Task: estimate the HISS result for ScRhPtAu in Pmmm.
Answer: atomic volume 15.8 Å³/atom

Task: estimate the LDA result for CaMgIn in P4/nmm.
Answer: near-Fermi-level density of states (DOS, window half-width ≈ 0.2 eV) 0.467 states/eV per atom

Task: estimate the LDA result for h-BN in P63/mmc (+4.5% shear strain between [1-100] and [0001]) (remark: doubtful: the differences between the cells may be largely numerical noise or rounding; without LO-TO splitting).
Answer: ω_max(Γ) 1387 cm-1
When unstrained BN (hexagonal, AA' stacking, P63/mmc) is measured, the highest zone-centre phonon is 1366 cm⁻¹ (Raman spectroscopy).

Q: What does mTASK give for 3R-WS2 in R3m (under uniaxial strain of +2.4% in the [1-100] direction, other dimensions fixed)?
A: The theoretical VBM–CBM gap is 1.15 eV.
Experimentally, unstrained WS2 (3R, R3m) has an optical gap of 2.07 eV.